DFT results

* Mg$_{3}$Cd$_{3}$SSe$_{5}$ (Cm, #8): DFT (r2SCAN) length of lattice vector a 15.62 Å, b-axis lattice constant 4.245 Å, lattice parameter c 10.10 Å
* FrTe (Pbam, #55), antimony replacing tellurium, 1 out of 16: hybrid DFT (HSE06) length of lattice vector a 6.400 Å, b-axis lattice constant 12.12 Å, lattice parameter c 5.041 Å, average nearest-neighbor distance at the doped site 2.770 Å, per-atom volume change ΔV/V$_{0}$ 0.063 %
* ilmenite cadmium metastannate (R-3, #148), gold replacing tin, 1 out of 8: DFT (r2SCAN) length of lattice vector a 5.484 Å, lattice parameter c 15.02 Å, ⟨d$_{NN}$⟩ (dopant site, 6-fold coordination) 2.114 Å, per-atom volume change ΔV/V$_{0}$ 0.193 %
* Na$_{3}$SmBr$_{6}$ (R-3, #148): DFT (PBEsol) length of lattice vector a 7.377 Å, lattice parameter c 20.22 Å; vs experiment: a = 7.408, c = 19.989 Å (single crystal, single-crystal XRD)